Simulation summary

magnesium aluminum oxide spinel was studied in r²SCAN+U, where its ΔH_f equals -3.34 eV atom⁻¹. Measurements on it find a formation enthalpy of -2299 kJ/mol (298 K, NIST-JANAF thermochemical tables). SnAu2K [Pnma, no. 62] was studied in r2SCAN, where its rigidity modulus equals 14 GPa and its E-modulus equals 38 GPa. InZnGeSb3 [Cm, no. 8] was studied in r²SCAN+rVV10, where its calculated band-gap energy equals 0.00 eV. Within r2SCAN, Cr2ThGe2C [P4/mmm, no. 123] is found to have a bulk modulus B of 135 GPa. Ca2Nb2O7 (calcium pyroniobate) [P2_1/c, no. 14] was studied in r2SCAN, where its calculated minimum direct band gap equals 4.52 eV. The (20-1) surface of Sc8C2N3 [C2/m] was studied in r2SCAN, where its surface energy equals 1.29 J/m2. Within r2SCAN, the (201) surface plane of GaNiLu [Pnma, no. 62] (non-spin-polarized) is found to have an electron work function of 3.73 eV. Within band alignment in G0W0 (on r²SCAN's bands), the (010) surface of Tl2Te3 [Cc] is found to have an E_vac − E_VBM at the G0W0 level of 5.05 eV and an EA (G0W0, most stable surface) of 4.30 eV.